compound, space group, case, method, resistivity ρ at 300 K [μΩ·cm], experimental value
Ti2Cd, I4/mmm, -0.8% biaxial strain in the (001) plane, PBEsol, 31.4, -
rock-salt ZrN, Fm-3m, at 5 GPa, r²SCAN, 13.4, "ZrN (fcc, Fm-3m) at ambient pressure: resistivity = 21 μΩ cm"
CrB-type CaSi, Cmcm, "+1.6% biaxial strain in the (001) plane, other dimensions held", PBEsol, 34.7, "unstrained CaSi (CrB type, Cmcm): resistivity = 61.8 μΩ cm (300 K, four-point van der Pauw)"
L12 ScPd3, Pm-3m, -, r²SCAN, 11.3, -